Calculated properties

Crystal  Space group  Case  Functional  Remark  Result  lab value
Heusler TiFe2Sn  -  biaxially strained by -2.4% in the (001) plane  PET-OMat-S (machine-learned potential)  -  volume 13.4 Å³/atom  unstrained TiFe2Sn (Fm-3m): volume 14.01 Å³/atom (diffraction)
CdMnO2  R-3m, #166  +2.4% biaxial strain in (0001), no Poisson relaxation  AM05  -  net magnetic moment 1.24 μB/atom  -
pyrite-type ruthenium ditelluride  -  -  revPBE  doubtful: the gap is so narrow that the bands may be crossed or inverted  calculated band gap 0.11 eV  band gap 0.39 eV (single crystal, optical absorption)
GeIn2Te4  -  freestanding sheet  WC  doubtful  density of states within about 0.2 eV of the Fermi level 0.204 states/eV per atom  -
bridgmanite (MgSiO3)  Pnma  -  rigid-ion Morse (force field)  -  volume 8.7 Å³/atom  volume 8.12 Å³/atom (diffraction)
MnRu3  Cmmm, #65  -  WC  -  calculated band gap 0.00 eV  -
ordered Cd0.125Zn0.875S  P3m1, #156  shear strain of +1.8% between the [0001] and [1-100] directions  HSE06@PBE  -  calculated smallest direct gap 2.567 eV  -
Sc4HfGeSi2O14  Cm, #8  -  WC  doubtful: it includes the strain energy of another functional's geometry  formation energy -3.13 eV/atom  -
hafnium(IV) oxide (HfO2)  -  freestanding sheet  HSE  -  electron affinity 2.51 eV  -
PdNiIn3  P3m1, #156  -  r²SCAN  -  calculated band gap 0.00 eV  -
ordered AlP0.5As0.25Sb0.25  Pmm2, #25  -  GGA-PBE  -  calculated band gap 0.59 eV  -
ordered Zr0.25Ti0.75N  C2/m, #12  +0.75% [001] uniaxial strain  GFN1-xTB (tight binding)  -  energy relative to the unstrained cell 0.510 meV/atom; uniaxial stress, positive in tension 2.229 GPa  -